{"compound": "BaNa2La", "space_group": "P4/mmm", "system": "lattice parameters set to BaCa2La values", "method": "HSE", "theoretical bandgap [eV]": 0.0}
{"compound": "Li2SrI4", "space_group": "C2/m", "system": "on the lattice of Li2CaI4", "method": "GGA-PBEsol", "theoretical bandgap [eV]": 3.7}
{"compound": "GdPt5Al2", "space_group": "I4/mmm", "method": "LDA+U+SOC", "theoretical bandgap [eV]": 0.0}
{"compound": "Au2SnTe3", "space_group": "Cmc21", "method": "HSE06+D3(BJ)", "remark": "doubtful: the cells may differ in a second way, such as a distortion that only some of them made, so their differences needn't come from the stated change", "theoretical bandgap [eV]": 0.0}
{"compound": "CsNaZn2P2", "space_group": "P-3m1", "method": "RS-DDH", "theoretical bandgap [eV]": 1.3}
{"compound": "Na2AcYS4", "space_group": "P2/m", "method": "HSE", "theoretical bandgap [eV]": 3.4}
{"compound": "K2AlInO4", "space_group": "P2/m", "method": "vdW-DF-cx", "theoretical bandgap [eV]": 2.8}
{"compound": "HfTaSnSe6", "space_group": "P3m1", "method": "vdW-DF2", "theoretical bandgap [eV]": 0.0}
{"compound": "TiZr4Zn3", "space_group": "P4/mmm", "method": "HSE", "theoretical bandgap [eV]": 0.0}
{"compound": "Ta5V", "space_group": "P-3m1", "method": "SCAN", "theoretical bandgap [eV]": 0.0}
{"compound": "Mg2Zn3S5", "space_group": "R3m", "method": "revM06", "theoretical bandgap [eV]": 5.1}
{"compound": "MnCo3Ga4", "space_group": "P4/mmm", "method": "HSE", "theoretical bandgap [eV]": 0.0}
{"compound": "AlGa3TiO8", "space_group": "Cm", "method": "HSE", "theoretical bandgap [eV]": 4.3}
{"compound": "InAl3Sb4", "space_group": "I-42m", "method": "M08-HX", "theoretical bandgap [eV]": 3.4}
{"compound": "Cs3H2F", "space_group": "Fmmm", "method": "HSE", "theoretical bandgap [eV]": 3.6}
{"compound": "SiGe", "space_group": "C2/m", "method": "mBEEF", "theoretical bandgap [eV]": 1.0, "measured": "Si0.5Ge0.5 (alloy, amorphous): optical gap = 1.43 eV (film, hydrogenated a-Si,Ge:H, about 50 at.% Ge, magnetron sputtered, Tauc plot)"}
{"compound": "TiSn2S5Se", "space_group": "P3m1", "method": "DFT-LDA", "theoretical bandgap [eV]": 0.0}
{"compound": "Hg2Pb2AsP2Sb", "space_group": "C2", "system": "lattice parameters set to Cd2Pb2AsP2Sb values", "method": "HSE", "theoretical bandgap [eV]": 0.0}
{"compound": "Mg3ZnO4", "space_group": "Cmmm", "system": "+3.6% biaxial strain in the (001) plane", "method": "SCAN0", "theoretical bandgap [eV]": 5.9}
{"compound": "Sn3S2Se4", "space_group": "P-3m1", "system": "(0001) biaxial strain, ε = +3%", "method": "rVV10", "remark": "doubtful: it relaxed to a cell whose proportions differ from the given one's by over 8%", "theoretical bandgap [eV]": 0.0}
{"compound": "AgAlS2", "space_group": "Pna21", "method": "DD-RSH-CAM", "theoretical bandgap [eV]": 4.0, "measured": "AgAlS2 (chalcopyrite, I-42d): band gap = 3.13 eV"}
{"compound": "K2TeO3", "space_group": "P321", "method": "HSE", "theoretical bandgap [eV]": 4.7}
{"compound": "Ba2CaWO6", "space_group": "C2/m", "method": "r²SCAN", "theoretical bandgap [eV]": 3.3, "measured": "Ba2CaWO6 (I4/m): optical gap = 3.6 eV (at room temperature, from the onset of optical absorption)"}
{"compound": "HgAl2Te4", "space_group": "P-42m", "method": "GW (G0W0 from HSE06)", "theoretical bandgap [eV]": 1.8}